We ran HSE06 hybrid DFT on β′-Cu4Ti (remark: doubtful: it includes the strain energy of another functional's geometry) and found that its heat of formation is -0.03 eV per atom. Experiment gives Cu4Ti (Pnma) a formation enthalpy of -27.65 kJ/mol (calorimetry).
When ZrCu3NaSe2S2 [No. 35] is calculated with WC (remark: doubtful: it includes the strain energy of another functional's geometry), the heat of formation is -0.73 eV per atom.